{"formula": "InGa2AlO6", "sg": "No. 146", "case": "+1% equibiaxial strain in (0001)", "xc": "HSE06@PBE", "calculated minimum direct band gap [eV]": 3.947}
{"formula": "ScBN2", "sg": "No. 51", "xc": "rVV10", "calculated minimum direct band gap [eV]": 1.242}
{"formula": "wurtzite AlSb", "sg": "No. 186", "case": "-2.25% equibiaxial strain in (10-10)", "xc": "r2SCAN meta-GGA", "calculated minimum direct band gap [eV]": 1.149, "experiment": "unstrained AlSb (cubic): smallest direct gap = 2.3 eV (4.2 K, at the Γ point)"}
{"formula": "ScInAl2O6", "sg": "No. 164", "case": "pressurized to 3 GPa", "xc": "DFT-LDA", "calculated minimum direct band gap [eV]": 3.198}
{"formula": "GaSb", "xc": "LAK", "calculated minimum direct band gap [eV]": 0.168, "experiment": "band gap = 0.7 eV (sphalerite)"}
{"formula": "Sn2HfSiO8", "sg": "No. 35", "xc": "DFT (PBE)", "calculated minimum direct band gap [eV]": 1.549}
{"formula": "ZrGe2N4", "sg": "No. 160", "xc": "HSE06 hybrid DFT", "calculated minimum direct band gap [eV]": 2.117}
{"formula": "Ga4PAs3", "sg": "R3m", "case": "+0.5% biaxial strain in the (0001) plane", "xc": "PBEsol+D3(BJ)", "calculated minimum direct band gap [eV]": 0.307, "experiment": "Ga4PAs3 (alloy, F-43m): band gap = 1.72 eV (film, photoluminescence)"}
{"formula": "CdPbSi2O7", "sg": "No. 5", "xc": "HSE06@PBE", "calculated minimum direct band gap [eV]": 3.251}
{"formula": "Pb6S3Se2Te", "sg": "No. 10", "xc": "PBE0", "remark": "doubtful: the step to a band edge, which was taken from another method's bands, may not hold here", "calculated minimum direct band gap [eV]": 1.103}
{"formula": "ZnSnF6", "sg": "No. 6", "case": "+2% equibiaxial strain in (100)", "xc": "revPBE+D3", "calculated minimum direct band gap [eV]": 1.560}
{"formula": "PbSn2O3", "sg": "P4/nmm", "case": "+0.75% uniaxial strain along [001]", "xc": "PBE0@PBE", "calculated minimum direct band gap [eV]": 2.689}
{"formula": "PbCaTiSnO6", "sg": "F-43m", "case": "on the lattice of PbCaHfSnO6", "xc": "rSCAN", "calculated minimum direct band gap [eV]": 3.105}
{"formula": "SnC", "sg": "No. 186", "xc": "DFT (PBEsol)", "calculated minimum direct band gap [eV]": 0.836}
{"formula": "GeScSb3S7", "sg": "P3m1", "case": "-3% uniaxial strain along [0001], other dimensions held", "xc": "HSE06 hybrid DFT", "calculated minimum direct band gap [eV]": 0.861}
{"formula": "ordered Sc0.5Al0.5N", "sg": "No. 156", "xc": "GW (G0W0 from PBE)", "calculated minimum direct band gap [eV]": 4.547}
{"formula": "ordered MoSe1.5Te0.5", "sg": "No. 156", "case": "(0001) biaxial strain, ε∥ = -3%, ε⊥ = 0", "xc": "GLLB-SC", "calculated minimum direct band gap [eV]": 1.351, "experiment": "MoSe1.5Te0.5 (alloy, P63/mmc): optical gap = 1.42 eV (1 layer, photoluminescence peak)"}
{"formula": "wurtzite AlP", "sg": "P63mc", "case": "on the lattice of GaP", "xc": "GLLB-SC", "calculated minimum direct band gap [eV]": 3.994, "experiment": "unstrained AlP (cubic, F-43m): smallest direct gap = 3.6 eV (4.2 K, at Γ point)"}
{"formula": "Sr2TiSnO6", "sg": "No. 25", "xc": "HSE06 hybrid DFT", "calculated minimum direct band gap [eV]": 4.391}
{"formula": "Ba2GaTaO6", "sg": "No. 123", "xc": "WC", "calculated minimum direct band gap [eV]": 1.757}
{"formula": "HfSnSSe3", "sg": "No. 156", "xc": "GW (G0W0 from PBEsol)", "calculated minimum direct band gap [eV]": 1.786}
{"formula": "monoclinic In2Ge2O7", "case": "-1.5% equibiaxial strain in (001)", "xc": "DFT-LDA", "calculated minimum direct band gap [eV]": 1.968, "experiment": "unstrained In2Ge2O7 (C2/m): band gap = 4.43 eV"}
{"formula": "Li2SnN2", "sg": "No. 164", "case": "uniaxial [0001] strain of +1.5%, laterally clamped", "xc": "HSE06@PBE", "calculated minimum direct band gap [eV]": 3.220}
{"formula": "paraelectric LiNbO3", "case": "+1% equibiaxial strain in (0001)", "xc": "HSE06@PBE", "calculated minimum direct band gap [eV]": 4.489, "experiment": "unstrained LiNbO3 (R3c): smallest direct gap = 3.8 eV (single crystal, optical absorption)"}
{"formula": "InF3", "sg": "No. 167", "xc": "DFT (PBE)", "calculated minimum direct band gap [eV]": 3.985, "experiment": "band gap = 8.2 eV"}
{"formula": "CaMg2Sb2", "sg": "No. 164", "xc": "PW91", "calculated minimum direct band gap [eV]": 1.366}
{"formula": "rutile GeO2", "sg": "No. 136", "xc": "HSE06@PBE", "calculated minimum direct band gap [eV]": 3.414, "experiment": "band gap = 4.68 eV (rutile, 10 K, optical absorption)"}
{"formula": "ordered Sc0.5In0.5N", "sg": "No. 166", "xc": "DFT (PBE)", "calculated minimum direct band gap [eV]": 2.294}
{"formula": "ordered Ge0.25Si0.75O2", "sg": "No. 71", "case": "+1.5% equibiaxial strain in (010)", "xc": "optB88-vdW", "calculated minimum direct band gap [eV]": 3.395}
{"formula": "luzonite-type In0.75Ga0.25As", "sg": "No. 215", "xc": "HSEsol", "calculated minimum direct band gap [eV]": 0.694, "experiment": "In0.75Ga0.25As (alloy, F-43m): band gap = 0.57 eV (12 K, band-to-band photoluminescence peak)"}
{"formula": "Ti2N2ClBr", "sg": "No. 25", "case": "+0.75% equibiaxial strain in (001)", "xc": "HSE06 hybrid DFT", "calculated minimum direct band gap [eV]": 1.500}
{"formula": "CrO3", "sg": "No. 40", "case": "+1.5% uniaxial strain parallel to [001]", "xc": "GW (G0W0 from PBE)", "remark": "doubtful: the step to a band edge, which was taken from another method's bands, may not hold here", "calculated minimum direct band gap [eV]": 4.070, "experiment": "unstrained CrO3 (Ama2): optical gap = 2.0 eV"}